Rb2Be2O3 in Cmce | r2SCAN+rVV10 | volume: 15 Å³/atom
VMnNi$_2$Sb$_2$ in P2$_1$/m | r2SCAN+rVV10 | volume: 16 Å³/atom
RbNiO2 in Ima2 | r2SCAN+U | volume: 16 Å³/atom
FeGeAs2 in I-42d | r2SCAN | volume: 22 Å³/atom
BaPt$_2$Cd$_4$ in P4$_2$/mnm | PBE | volume: 23 Å³/atom; vs experiment: volume 22.34 Å³/atom (293 K, diffraction)
K$_2$IrTa$_2$O$_9$ in P-3m1 | r2SCAN | volume: 13 Å³/atom
CaBe$_3$O$_4$ in Ama2 | r2SCAN | volume: 10 Å³/atom
BeCN$_2$ in Pna2$_1$ | PBE | volume: 6 Å³/atom
NaUO2(BO3) in P63/mmc | r2SCAN | volume: 12 Å³/atom; vs experiment: NaUO2(BO3) (Pbcm): volume 13.28 Å³/atom (diffraction)
Nb3B in Pm-3n | r2SCAN | volume: 15 Å³/atom
Gd$_2$LuPt$_2$ in C2/m | r2SCAN | volume: 24 Å³/atom
Ag$_2$V$_3$PoS$_6$ in P-62m | r2SCAN | volume: 18 Å³/atom
Mn$_3$Co$_6$Ge$_2$As in Immm | r2SCAN | volume: 12 Å³/atom
AgTaTe$_3$ in Cmcm | r2SCAN | volume: 26 Å³/atom
Rb$_2$Ni$_3$S$_4$ in Fmmm | PBE | volume: 23 Å³/atom
C15 LuIr$_2$ | PBE | volume: 18 Å³/atom; vs experiment: volume 17.25 Å³/atom (diffraction)
Cs$_4$ZnSbCl$_3$ in P3m1 | r2SCAN+rVV10 | volume: 39 Å³/atom
Mg$_3$VO$_4$ in P2/c | r2SCAN | volume: 9 Å³/atom
GdV3Te6 in P-1 | r2SCAN+rVV10 | volume: 29 Å³/atom
V$_3$Os in Pm-3n | PBE | volume: 14 Å³/atom
Co$_3$Mn$_4$O$_8$ in R-3m | r2SCAN+U | volume: 11 Å³/atom
Cu2S in P42/mnm | r2SCAN+rVV10 | volume: 15 Å³/atom; vs experiment: Cu2S (P43212): volume 15.02 Å³/atom (diffraction)
UPtGe in I4$_1$md | r2SCAN | volume: 21 Å³/atom; vs experiment: UPtGe (Imm2): volume 19.36 Å³/atom (diffraction)
BaNiSi in P4/nmm | r2SCAN+rVV10 | volume: 27 Å³/atom
SrZn$_2$ in Cmcm, treated as non-magnetic | r2SCAN | volume: 27 Å³/atom; vs experiment: SrZn2 (Imma): volume 24.28 Å³/atom (diffraction)
V$_2$MoFe$_2$Be$_{18}$ in Fd-3m | r2SCAN | volume: 9 Å³/atom
K$_2$MnS$_2$ in Ibam | PBE | volume: 27 Å³/atom; vs experiment: volume 27.06 Å³/atom (diffraction)
Sr$_2$Mg$_2$Mn$_2$Ge$_3$ in I4mm | r2SCAN | volume: 23 Å³/atom
LiTlHgTe$_2$ in I-4m2 | r2SCAN | volume: 30 Å³/atom
NaCa2ReH6 in P21/c | r2SCAN | volume: 11 Å³/atom
Ba$_2$CaPoO$_6$ in C2/m | r2SCANh | volume: 16 Å³/atom
KAgS in P4/nmm | HSEsol | volume: 23 Å³/atom